At the r²SCAN level, ordered Ga0.5Al1.5NAs in Cm (-1.5% biaxial strain in the (010) plane) shows a volume of 15.4 Å³/atom.
At the rVV10 level, C5H6N2Se4 in P-1 (at 6 GPa) shows a volume of 11.0 Å³/atom.
At the HSE06 level, L12 Pt3Ti (+0.5% uniaxial strain along [001]) shows a volume of 15.0 Å³/atom. Measurements on unstrained Pt3Ti (Pm-3m) find a volume of 14.80 Å³/atom (diffraction).
According to HSE06, geikielite (MgTiO3) in R-3 (R-3 order with 25% unlike pairs) has a volume of 10.2 Å³/atom. As measured, MgTiO3 (R-3) has a volume of 10.25 Å³/atom (diffraction).
According to PET-MAD-S 1.6+D3(BJ) (machine-learned potential), ClFH8N2 in F-43m has a volume of 7.6 Å³/atom.
At the PET-OMAD-S (machine-learned potential) level, ordered Sr0.25Ca0.75Cu in P3m1 (+1% uniaxial strain along [1-100]) shows a volume of 26.9 Å³/atom.
According to PET-OMAD-S+D3(BJ) (machine-learned potential), C8H6IN in P-1 has a volume of 11.1 Å³/atom.
At the MACE-MPA-0 (machine-learned potential) level, GaGeMn6 in P-6m2 shows a volume of 12.2 Å³/atom.
At the PBEsol level, H4Hg2N2BrCl in Pmm2 (-1.2% biaxial strain in the (001) plane) shows a volume of 15.4 Å³/atom.
At the r²SCAN+D3(BJ) level, CH3SiNO in Pnma (remark: doubtful) shows a volume of 12.1 Å³/atom.
According to HSE06+D3, C10H10O4Te2 in P-1 has a volume of 11.6 Å³/atom.
According to r²SCAN, AgF4La in P4/mmm has a volume of 15.9 Å³/atom.
At the PET-OMat-S (machine-learned potential) level, CCr5Ge3 in P63/mcm shows a volume of 12.0 Å³/atom.
At the r²SCAN level, Pb3Si4C3 in R3m shows a volume of 20.1 Å³/atom.
At the CHGNet 0.3.0 (machine-learned potential) level, BaIO6Rh in P312 (at 15 GPa) (remark: doubtful: it relaxed to a cell whose proportions differ from the given one's by over 8%) shows a volume of 13.7 Å³/atom.
According to PBEsol, Mo3V5 in P4/mmm (+1.2% uniaxial strain along [001]) has a volume of 13.9 Å³/atom.
According to rigid-ion Morse (force field), calcium ferrite-type CaAl2O4 in Pnma (-3% biaxial strain in the (001) plane) has a volume of 9.1 Å³/atom. Experiment gives unstrained CaAl2O4 (P21/c) a volume of 12.76 Å³/atom (diffraction).
According to r²SCAN, Bi2CdK2Rb2 in R-3m has a volume of 49.4 Å³/atom.
At the WC level, Cu6Ni in R-3 shows a volume of 11.3 Å³/atom.
At the r²SCAN level, Cs2CuF6Rb in Fm-3m shows a volume of 19.0 Å³/atom.
At the r²SCAN+rVV10 level, AlF6Pd in C2/m shows a volume of 11.6 Å³/atom.
At the PBEsol level, SrPd5 in F-43m shows a volume of 17.5 Å³/atom. When SrPd5 (P6/mmm) is measured, the volume is 18.37 Å³/atom (diffraction).
At the CHGNet 0.3.0 (machine-learned potential) level, B8 aluminum arsenide (-1% biaxial strain in the (0001) plane) shows a volume of 18.4 Å³/atom. Experiment gives unstrained AlAs (F-43m) a volume of 22.67 Å³/atom (diffraction).
According to rMS-RPBEl, CdInSbSe in R3m has a volume of 32.9 Å³/atom.
At the PBEsol level, MnPd5 in Cmmm shows a volume of 14.4 Å³/atom.
According to r²SCAN+D3(BJ), CCuNO in Cmcm (at 8 GPa) has a volume of 10.1 Å³/atom.
According to HSE06, CsNaO4Os in I-4 (+1% uniaxial strain along [001]) has a volume of 24.1 Å³/atom.
At the PBEsol level, Co4NiVS8 in R3m shows a volume of 14.2 Å³/atom.
According to PET-OMat-S (machine-learned potential), Ge3SeTe2 in Pmmn has a volume of 26.4 Å³/atom.
At the PET-OMAD-S (machine-learned potential) level, Ag3Cu2Pd2 in Cm (+2% biaxial strain in the (010) plane) shows a volume of 14.6 Å³/atom.
At the rev-vdW-DF2 level, HfS6SnTi in R3 shows a volume of 21.7 Å³/atom.
According to PBEsol, hexagonal close-packed magnesium (+1% biaxial strain in the (0001) plane) (remark: doubtful: the k-mesh, or the interpolation on it, may be too coarse) has a volume of 22.7 Å³/atom. As measured, unstrained Mg (P63/mmc) has a volume of 23.79 Å³/atom (diffraction).